DFT results

r²SCAN run on Sr2PdO3 (Immm), (110) surface, ending in half a plane of O over Sr2PdO2, from the bulk band edges finished: ionisation energy = 4.1 eV
HSE run on MgFeAlO₄ (001) surface (P4₁22, #91), a half layer of Mg termination above O, from the bulk band edges finished: ionisation energy = 6.6 eV
HSE run on Nd₃BeCrS₇ (101̄0) surface (P6₃, #173), Nd termination above S, S and BeS, from the bulk band edges (remark: 4f levels left out) finished: ionisation energy = 3.0 eV
r2SCAN+rVV10 run on As₂S₃O₁₂ (102̄) surface (P2₁/c, #14), O termination above a half layer of O and O, from the bulk band edges finished: ionisation energy = 8.8 eV
r2SCAN+rVV10 run on Mg₂HgZn₂Se₅ (001) surface (I4̄m2, #119), a half layer of Hg termination above Se, from the bulk band edges finished: ionisation energy = 5.6 eV
HSE run on KMnO4 (Pnma), (100) surface, ending in O over Mn, 2 O and KO, from the bulk band edges finished: ionisation energy = 9.4 eV
r2SCAN+rVV10 run on CdBeTe₂ (101) surface (I4̄2d, #122), a half layer of Te termination above Cd, from the bulk band edges finished: ionisation energy = 5.0 eV
HSE run on cubic double perovskite Sr₂GaSbO₆ (111) surface, a half layer of Ga termination above SrO₃, from the bulk band edges finished: ionisation energy = 5.8 eV
HSE run on Sc₂Te₃ (010) surface (Fddd, #70), Sc₂Te₃ termination above Sc₂Te₃, from the bulk band edges finished: ionisation energy = 5.0 eV
HSE run on VP₂O₇ (010) surface (Fdd2, #43), O termination above P, from the bulk band edges finished: ionisation energy = 9.3 eV
r²SCAN run on Rb₂PtC₂ (213̄0) surface (P3̄m1, #164), Rb termination above PtC₂, from the bulk band edges finished: ionisation energy = 2.6 eV
r2SCAN+rVV10 run on Ba₃TiS₅ (100) surface (I4/mcm, #140), Ba termination above 2 S, from the bulk band edges finished: ionisation energy = 4.5 eV
HSE run on Nb₂O₅ (001) surface (P1, #1), 3 O termination above O, 3 O and 4 Nb, from the bulk band edges finished: ionisation energy = 7.1 eV; vs experiment: Nb2O5 (phase not stated): ionisation energy 7.79 eV
HSE run on CuGeF₆ (010) surface (P1̄, #2), F termination above 2 F, from the bulk band edges finished: ionisation energy = 10.7 eV
r²SCAN run on SrZn(CO₃)₂ (0001) surface (R3̄, #148), a half layer of Zn termination above CO₃, from the bulk band edges finished: ionisation energy = 6.8 eV
HSE run on Ag₂CdSiSe₂S₂ (100) surface (C2, #5), a half layer of Ag termination above Se, from the bulk band edges finished: ionisation energy = 5.5 eV
HSE run on BaBi2Se4 (Cmcm), (001) surface, ending in BaSe over Se, from the bulk band edges finished: ionisation energy = 4.8 eV
HSE run on stannite Cu2HgGeS4 (I-42m), (110) surface, ending in half a plane of Cu over S, from the bulk band edges finished: ionisation energy = 6.1 eV
HSE run on stannite-type Cu₂HgSiTe₄ (110) surface, Te termination above 2 Cu, from the bulk band edges finished: ionisation energy = 5.6 eV
HSE run on BaNi₃V₂O₈(OH)₂ (011̄5) surface (R3̄m, #166), a half layer of Ni termination above 2 O and OH, from the bulk band edges finished: ionisation energy = 6.6 eV
r2SCAN+rVV10 run on ordered GaSb₀.₅As₀.₅ (101) surface (I4̄2d, #122), a half layer of Sb termination above Ga, from the bulk band edges finished: ionisation energy = 4.6 eV
r²SCAN run on IrGa₃ (100) surface (P4₂/mnm, #136), 2 Ga termination above Ir, from the bulk band edges finished: ionisation energy = 4.3 eV
HSE run on chalcopyrite ZnSnP₂ (001) surface (I4̄2d, #122), a half layer of P termination above ZnSn, from the bulk band edges finished: ionisation energy = 5.7 eV; vs experiment: ZnSnP2 (I-42d): ionisation energy 5.2 eV
HSE run on Nd₂Te₃ (101) surface (Pnma, #62), Te termination above Te and NdTe, from the bulk band edges (remark: 4f levels left out) finished: ionisation energy = 5.5 eV
HSE run on TaS4 (C2/c), (10-1) surface, ending in S over 2 S and S, from the bulk band edges finished: ionisation energy = 4.8 eV
HSE run on SrTm₂O₄ (100) surface (Pnma, #62), a half layer of Sr termination above O, O, Tm₂O, O, O, Tm₂O, O, O, 2 Sr and O, from the bulk band edges (remark: 4f levels left out) finished: ionisation energy = 4.8 eV
r2SCAN+rVV10 run on PbSe (111) surface (Cmcm, #63), PbSe termination above PbSe, from the bulk band edges finished: ionisation energy = 4.9 eV
r2SCAN+rVV10 run on Rb₂MoS₄ (101) surface (Pnma, #62), Rb termination above 2 S, S, Mo, Rb, RbS₂ and S, from the bulk band edges finished: ionisation energy = 5.2 eV
r²SCAN run on CaSc2O4 (Pnma), (001) surface, ending in O over O and Ca, from the bulk band edges finished: ionisation energy = 6.1 eV
r²SCAN run on Y₄Zr₃O₁₂ (001) surface (P1̄, #2), 2 O termination above Zr, from the bulk band edges finished: ionisation energy = 7.0 eV
r²SCAN run on 2H-YCuO₂ (101̄0) surface (P6₃/mmc, #194), CuO₂ termination above 2 Y, from the bulk band edges finished: ionisation energy = 5.1 eV
HSE run on double perovskite Sr₂CoNbO₆ (100) surface (Fm3̄m, #225), CoNbO₄ termination above Sr₂O₂, from the bulk band edges finished: ionisation energy = 7.1 eV